ungemachite (K3Na8Fe(NO3)2(SO4)6·6H2O): theory against experiment

### Density
| source | value | notes |
|---|---|---|
| r²SCAN+U+rVV10 | 2.35 g/cm³ | calculated |
| experiment | 2.287 g/cm³ | ungemachite, measured specific gravity |

### Volume
| source | value | notes |
|---|---|---|
| r²SCAN+U+rVV10 | 12.12 Å³/atom | calculated |
| experiment | 12.60 Å³/atom | diffraction |